Calculated properties

r2SCAN meta-GGA run on CuAu-ordered InGaSb2 (space group P-4m2) finished: lowest zone-centre optic mode frequency (negative when imaginary) = 44.70 cm^-1
r2SCAN meta-GGA run on tetragonal Sr3CoO4F (space group #140) finished: largest local spin magnetic moment μ_spin = 2.900 Bohr magnetons
PET-OMat-S (machine-learned potential) run on hexagonal ZnSiN2 (space group #187) (remark: doubtful: it includes the strain energy of another functional's geometry) finished: E_form = 0.39 eV per atom
GLLB-SC run on orthorhombic GaAl2As3 (space group #44), under 6 GPa pressure (remark: doubtful) finished: effective mass of electrons = 0.32 m₀
GGA-PBE run on tetragonal KScTi2O6 (space group #123) (remark: doubtful) finished: effective mass of electrons = 0.60 m₀
revTPSS run on tetragonal WMoCuAl5 (space group #123), +1.6% (001) biaxial strain (remark: doubtful) finished: N(E) within ~0.2 eV of EF = 0.129 states/eV per atom
r2SCAN meta-GGA run on InN (remark: without LO-TO splitting) finished: ω_max(Γ) = 571 cm^-1; vs experiment: InN (F-43m): highest zone-centre phonon 457 cm⁻¹ (film, Raman scattering)
HSE06@PBE run on α-cristobalite-like CO2 (space group #92) finished: theoretical energy gap = 9.01 eV